Computed values

crystal & space group & case & theory & result & measured \\
\hline
NbRhAl & P6$_3$/mmc, hexagonal & - & r2SCAN & formation energy -0.69 eV/atom & - \\
Co$_3$NiAs$_{12}$ & R-3, rhombohedral & - & r2SCAN & elastic constant (C11) 227 GPa; elastic constant (C12) 59.8 GPa; elastic constant (C13) 64.6 GPa; elastic constant (C33) 225 GPa; elastic constant (C44) 88.9 GPa; elastic constant (C14) -9.0 GPa & - \\
Gd$_2$UN$_4$ & Pbam, orthorhombic & - & r²SCAN shifted to the HSE06 gap & theoretical onset above band gap 0.43 eV; onset of direct absorption at 10 per μm 3.08 eV; direct absorption at 589 nm 0.00 per μm; efficiency of an ideal solar cell 0.5 μm thick by direct absorption 5.9 % & - \\
CoSn$_4$ & P4/mmm, tetragonal & tin-119 Mössbauer spectra & r2SCAN & isomer shift against CaSnO3 or SnO2 (Sn) 2.13 mm/s; quadrupole splitting (Sn) -1.03 mm/s; field gradient Vzz (Sn) 11.7 ×10²¹ V/m²; field gradient's asymmetry (Sn) 0.63 & - \\
CoScF$_5$ & C2/c, monoclinic & - & r²SCAN+U & energy above hull 82 meV/atom; density 3.49 g/cm³ & - \\
CaV(AsO4)2 & C2/m & - & r²SCAN+U & net magnetic moment 0.00 μB/atom & - \\
La$_2$Zn$_3$In$_5$ & Ibam, orthorhombic & - & r2SCAN & absorption of a small sphere in water (400 to 700 nm) 12 μm²/μm³; absorption of a small sphere in water (700 to 1350 nm) 4.2 μm²/μm³ & - \\
LaMgCu$_5$ & Pnma, orthorhombic & - & r2SCAN & resistivity times mean free path along worst axis 25.5 ×10⁻¹⁶ Ω m² & - \\
HfTiCSe & P-6m2, hexagonal & - & r2SCAN & field gradient Vzz (Hf) 7.44 ×10²¹ V/m²; field gradient's asymmetry (Hf) 0.00; quadrupole coupling size (Hf) 606 MHz; highest NQR line (Hf) 130 MHz; field gradient Vzz (Ti) 0.61 ×10²¹ V/m²; field gradient's asymmetry (Ti) 0.00 & - \\
Ta$_4$Co$_5$As$_5$ & I-4, tetragonal & - & r2SCAN & elastic constant (C11) 288 GPa; elastic constant (C12) 117 GPa; elastic constant (C13) 121 GPa; elastic constant (C33) 295 GPa; elastic constant (C44) 96.1 GPa; elastic constant (C66) 86.4 GPa & - \\
V6CrFe2 & P-3m1 & - & r2SCAN & mean Bader basin volume (V) 11.8 Å³; mean Bader basin volume (Cr) 14.4 Å³; mean Bader basin volume (Fe) 14.0 Å³ & - \\
GdYW2Si2C & Cm & 155Gd Mössbauer spectrum & r2SCAN & isomer shift against a source in SmPd3 (Gd) 0.50 mm/s; quadrupole coupling (Gd) 1.92 mm/s; field gradient Vzz (Gd) 4.37 ×10²¹ V/m²; field gradient's asymmetry (Gd) 0.20 & - \\
Hf2ZnGe4 & Cmcm & - & r2SCAN & absorption of a small sphere in water (400 to 700 nm) 10 μm²/μm³; absorption of a small sphere in water (700 to 1350 nm) 3.8 μm²/μm³ & - \\
CrGeTe4 & Imma & - & r²SCAN+rVV10 & site moments (Cr) 2.88 μB; site moments (Ge) 0.03 μB & - \\
WTeO6 & P21/c & - & r²SCAN + spin-orbit coupling & valence spin splitting 0.00 meV; valence spin splitting coefficient α 0.00 eV Å; conduction spin splitting 0.00 meV; conduction spin splitting coefficient α 0.00 eV Å & - \\
La$_2$Zn$_4$Ga$_3$Ge & P-4m2, tetragonal & - & r2SCAN & bulk modulus 79 GPa & - \\
RbMnW2O8 & C2/m & - & r²SCAN+U & mean Bader charge (Rb) 0.90 e; mean Bader charge (Mn) 1.99 e; mean Bader charge (W) 3.01 e; mean Bader charge (O) -1.11 e & - \\
TlPaF$_6$ & R-3m, rhombohedral & - & r²SCAN shifted to the HSE06 gap & onset of direct absorption at 1 per μm 5.35 eV; theoretical onset above band gap 0.63 eV; onset of direct absorption at 10 per μm 6.85 eV; direct absorption at 589 nm 0.00 per μm; efficiency of an ideal solar cell 0.5 μm thick by direct absorption 0.0 % & - \\
LaYNi4 & F-43m & - & r2SCAN & nearest neighbours (Ni–Ni) 2.53 Å; nearest neighbours (La–Ni) 2.99 Å; nearest neighbours (Y–Ni) 2.99 Å & - \\
Ba$_2$Fe$_4$CP$_3$ & Amm2, orthorhombic & - & r2SCAN & formation energy -0.56 eV/atom & - \\
Mg$_4$SnBi & C2/c, monoclinic & - & r2SCAN & electrons per atom (filled shells, Bi 6p) 4.7; band centre from the Fermi level (filled shells, Bi 6p) -3.15 eV & - \\
Li$_2$CrVO$_4$ & P2/m, monoclinic & - & r²SCAN+U & nearest neighbours (Cr–O) 2.00 Å; nearest neighbours (V–O) 2.01 Å; nearest neighbours (Li–O) 2.10 Å & - \\
C$_{18}$H$_{30}$N$_4$O$_8$S$_2$ & P-1, triclinic & - & r²SCAN+rVV10 & nearest neighbours (O–S) 1.52 Å & - \\
EuCu$_2$ & Imma, orthorhombic & - & r2SCAN & states at the Fermi level per eV per atom of its element (Eu 5d) 0.57; states at the Fermi level per eV per atom of its element (Eu 4f) 0.45; states at the Fermi level per eV per atom of its element (Cu 3d) 0.058 & - \\
Ni$_3$Cu & C2/m, monoclinic & - & r2SCAN & absorption of a small sphere in water (400 to 700 nm) 17 μm²/μm³; absorption of a small sphere in water (700 to 1350 nm) 3.4 μm²/μm³ & - \\
half-doped LSMO & Imm2, orthorhombic & - & r²SCAN+U & nearest neighbours (Mn–O) 1.93 Å; nearest neighbours (La–O) 2.47 Å; nearest neighbours (Sr–O) 2.52 Å & - \\
ZrTa$_5$C$_5$ & C2/m, monoclinic & - & r2SCAN & states at the Fermi level per eV per atom of its element (Zr 4d) 0.21; states at the Fermi level per eV per atom of its element (Ta 5d) 0.45; states at the Fermi level per eV per atom of its element (C 2p) 0.11 & - \\
AuGeTe$_2$ & Pmm2, orthorhombic & - & r²SCAN+rVV10 & bulk modulus 68 GPa & - \\
ordered Ga$_{1.5}$Al$_{0.5}$O$_3$ & R-3, rhombohedral & - & GW (G0W0@r²SCAN) & theoretical least direct gap 6.25 eV; quasiparticle weight at valence top 0.80; quasiparticle weight at conduction bottom 0.85; theoretical band gap with spin-orbit coupling 6.09 eV; theoretical least direct gap with spin-orbit coupling 6.25 eV & Ga1.5Al0.5O3 (alloy, monoclinic beta, C2/m): band gap 5.15 eV (film, XPS energy loss onset) \\
K$_2$ZnTiSe$_4$ & I-4, tetragonal & - & r²SCAN+rVV10 & electron density of states mass 0.94 m_e; effective density of conduction states at 300 K 2.3e+19 per cm³; distance to the next conduction band 0.39 eV; hole mass 2.0 m_e; hole density of states mass 3.2 m_e; effective density of valence states at 300 K 1.5e+20 per cm³ & - \\
ScV2Ga4 & I4/mmm & - & r2SCAN & states at the Fermi level 0.42 per eV per atom & - \\
MnIn$_2$SnO$_6$ & R-3, rhombohedral & - & r²SCAN+U & bulk over shear modulus 2.06; longitudinal sound speed 5.49 km/s; transverse sound speed 2.98 km/s; mean sound speed 3.32 km/s; Debye temperature 420 K; minimum lattice thermal conductivity 1.1 W/(m K) & - \\